First-principles data

According to GGA-PBEsol, N substituting for O in Ni3O4 in I41/amd (1 in 16) (remark: doubtful) has a density of states within about 0.4 eV of the Fermi energy of 0.504 states/eV per atom, a spin polarisation near the Fermi level of -59.73 %, a net spin magnetic moment per cell of 1.013 μB and a highest spin magnetic moment among all atomic sites of 1.106 μB.
According to TPSS, monoclinic In2S3 in #9 has a cell volume per atom of 27.6 Å³ per atom. In experiments on In2S3 (R-3c), the volume is 21.83 Å³/atom (diffraction).